LaOs2Al2B (P4/mmm): calculated and measured properties

Lattice constant c
- calculated, PBEsol: 5.605 Å
- calculated, r2SCAN: 5.653 Å
- expt.: 5.634 Å (single crystal)

Lattice constant a
- calculated, PBEsol: 4.208 Å
- calculated, r2SCAN: 4.231 Å
- expt.: 4.207 Å (single crystal)